DFT results

Crystal	Symmetry	Case	Theory	Result	observed
AuGa2	-	(111) film, about 14 Å thick	DFT (PBEsol)	lattice constant a 4.303 Å; mean distance to the nearest neighbour 2.623 Å; height between the outermost atoms 12.15 Å	-
AlBSb2 (11-20) surface	#160	thickness t = 6.0 Å	WC	density of states within about 0.2 eV of the Fermi level 0.225 states/eV per atom	-
NaLaZr2O6	#44	-	DFT (PBEsol)	energy of formation -3.2 eV/atom	-
wurtzite GaAs	#186	-	r2SCAN+rVV10	volume 22 Å³/atom	GaAs (F-43m): volume 22.59 Å³/atom (diffraction)